{"compound": "ordered GaP₀.₈₇₅Sb₀.₁₂₅", "space_group": "Cm", "method": "PET-OMat-S (machine-learned potential)", "Debye temperature from elastic wave velocities [K]": 375.9}
{"compound": "WC", "space_group": "P6₃mc", "method": "PBEsol", "Debye temperature from elastic wave velocities [K]": 317.9, "experiment": "WC (P-6m2): Debye temperature 617 K (from elastic constants, per gram-atom basis, average or preferred value)"}
{"compound": "NbRh", "space_group": "P4/mmm", "method": "r²SCAN", "Debye temperature from elastic wave velocities [K]": 376.3}
{"compound": "ordered K₀.₅Na₀.₅AlTe₂", "space_group": "I422", "method": "PBEsol", "Debye temperature from elastic wave velocities [K]": 187.0}
{"compound": "Mg₃Al", "space_group": "Pm-3m", "method": "PBE", "Debye temperature from elastic wave velocities [K]": 413.6}
{"compound": "BaSrNb2O6", "space_group": "P4/mmm", "method": "PBE", "Debye temperature from elastic wave velocities [K]": 509.4}
{"compound": "γ′-Ni₃Ga", "method": "PBE", "Debye temperature from elastic wave velocities [K]": 433.5}
{"compound": "ordered CdSe₀.₅Te₀.₅", "space_group": "P-4m2", "method": "SevenNet-l3i5 (machine-learned potential)", "Debye temperature from elastic wave velocities [K]": 157.7}
{"compound": "ordered Ga₀.₂Al₀.₈As", "space_group": "Imm2", "method": "GFN1-xTB (tight binding)", "Debye temperature from elastic wave velocities [K]": 309.5}
{"compound": "ordered In₀.₅Ga₁.₅O₃", "space_group": "Cm", "method": "PBEsol", "Debye temperature from elastic wave velocities [K]": 426.8}
{"compound": "ZnInAlO₄", "space_group": "Imma", "method": "PBEsol", "Debye temperature from elastic wave velocities [K]": 547.7}
{"compound": "fcc Ni", "method": "rVV10", "Debye temperature from elastic wave velocities [K]": 477.2, "experiment": "Debye temperature 440 K (calorimetric)"}
{"compound": "bct Sn", "space_group": "I4/mmm", "method": "LDA", "Debye temperature from elastic wave velocities [K]": 149.9, "experiment": "Sn (I41/amd): Debye temperature 200 K (compiled low-temperature limit)"}
{"compound": "CdZn₂Te₃", "space_group": "P3m1", "method": "PBE", "Debye temperature from elastic wave velocities [K]": 192.5}
{"compound": "ordered Sc₀.₇₅Ga₀.₂₅N", "space_group": "R-3m", "method": "r²SCAN", "Debye temperature from elastic wave velocities [K]": 761.5}
{"compound": "ordered AlP₀.₂₅As₀.₅Sb₀.₂₅", "space_group": "Pm", "method": "PET-MAD-S 1.6 (machine-learned potential)", "Debye temperature from elastic wave velocities [K]": 369.4}
{"compound": "CsCdCl₃", "space_group": "R3m", "system": "constrained to the CsGeCl₃ lattice", "method": "LDA", "Debye temperature from elastic wave velocities [K]": 231.0}
{"compound": "Pb₂SnTiO₆", "space_group": "P4mm", "method": "PBE", "Debye temperature from elastic wave velocities [K]": 287.3}
{"compound": "In2B2PSbAs2", "space_group": "C2", "method": "PET-OMAD-S (machine-learned potential)", "Debye temperature from elastic wave velocities [K]": 348.7}
{"compound": "rock salt GaAs", "space_group": "Fm-3m", "method": "PET-MAD-S 1.6 (machine-learned potential)", "Debye temperature from elastic wave velocities [K]": 294.9, "experiment": "GaAs (cubic, F-43m): Debye temperature 344 K"}
{"compound": "InNO₃", "space_group": "R3m", "method": "PBEsol", "Debye temperature from elastic wave velocities [K]": 151.5, "orientationally averaged effective hole mass (harmonic average) [m_e]": 1.513}
{"compound": "omega-phase Zr", "method": "PW91", "Debye temperature from elastic wave velocities [K]": 306.2, "experiment": "Debye temperature 306.1 K (polycrystal, from elastic constants, from ultrasonic speeds at about 7-11 GPa)"}
{"compound": "CsTlI₃", "space_group": "Pm-3m", "method": "SevenNet-l3i5 (machine-learned potential)", "Debye temperature from elastic wave velocities [K]": 95.54}
{"compound": "B2 W₀.₅Mo₀.₅", "space_group": "Pm-3m", "method": "EAM (force field)", "Debye temperature from elastic wave velocities [K]": 405.5}
{"compound": "wurtzite AlN", "space_group": "P6₃mc", "method": "revPBE+D3(BJ)", "Debye temperature from elastic wave velocities [K]": 935.7, "experiment": "Debye temperature 950 K (hexagonal, from elastic constants, from polycrystalline elastic constants)"}
{"compound": "alpha-SnS", "space_group": "Pnma", "method": "rev-vdW-DF2", "Debye temperature from elastic wave velocities [K]": 229.2, "experiment": "Debye temperature 270 K (orthorhombic, 80 K)"}
{"compound": "zinc blende CuCl", "method": "PBEsol", "Debye temperature from elastic wave velocities [K]": 220.9, "experiment": "Debye temperature 179 K"}
{"compound": "Sc₂GaN₃", "space_group": "I4/mmm", "method": "WC", "Debye temperature from elastic wave velocities [K]": 788.1}
{"compound": "galena (PbS)", "system": "Pmmn before relaxation", "method": "r2SCAN+rVV10", "Debye temperature from elastic wave velocities [K]": 233.1, "experiment": "Debye temperature 227 K (200 K, calorimetric)"}
{"compound": "ScAlP₂", "space_group": "P3m1", "method": "PBEsol", "Debye temperature from elastic wave velocities [K]": 293.6}
{"compound": "ordered SrZr₀.₅Ti₀.₅O₃", "space_group": "Amm2", "system": "initial space group Amm2", "method": "r²SCAN", "Debye temperature from elastic wave velocities [K]": 525.1}
{"compound": "Li2TaNbO6", "space_group": "R-3", "method": "PBE", "Debye temperature from elastic wave velocities [K]": 609.5}